First-principles data

We ran DFT (PBEsol) on Ag3Cd (P6_3/mmc) and found that its enthalpy of formation is -0.06 eV per atom.

When a sheet of InGaO2 (P3m1) (2 layers) is calculated with PBE+D3(BJ), the calculated electronic band gap is 0.00 eV.

We ran PBE+D3(BJ) on a 2D slab of 2H-tantalum disulphide (P6_3/mmc) (1 layer) and found that its cleavage energy Ecl is 0.52 J m⁻².

When the (11-20) facet of CoNiSi4 (R-3m) (5.6 Å film) is calculated with DFT (LDA), the electron work function is 5.10 eV.

When AlSnN2H (P-6m2) is calculated with DFT (PBEsol), the a is 3.214 angstrom and the lattice parameter c is 6.156 angstrom.

When the (110) surface of NiSi (Pmmn) (8.9 Å film) is calculated with DFT (PBE), the average distance from each atom to its closest neighbor is 2.324 angstrom, the separation of the film's two opposite outermost atomic planes is 6.766 angstrom and the minimum nearest-neighbour distance is 2.305 angstrom.

When the (010) surface of Ge5STe4 (Cm) (6.1 Å film) is calculated with DFT (LDA), the electron affinity (EA) is 4.43 eV.

When cubic barium titanium oxide is calculated with PBEsol+U, the cell volume per atom is 12.8 Å^3/atom. Experiment gives it a volume of 13.61 Å³/atom (diffraction).

We ran DFT (PBE) on the (001) surface of CsBSe3 (P21/c) (12.2 Å film) and found that its electron affinity (EA) is 2.94 eV.

We ran DFT (PBEsol) on 4H-carborundum (under -1.6% of biaxial strain in the (0001) plane) and found that its a is 3.030 angstrom and its lattice parameter c is 10.12 angstrom. In the lab, unstrained SiC (4H, P63mc) shows a = 3.08 Å (may contain about 1 at% Al, X-ray diffraction).

When ordered W0.5Mo0.5 (Cmmm) is calculated with SevenNet-0 (machine-learned potential), the enthalpy of formation is -0.04 eV per atom.

When InGa2Al3N6 (P3m1) is calculated with DFT (LDA), the calculated largest gap near EF is 1.097 eV and the calculated electronic gap between occupied and empty levels is 1.097 eV.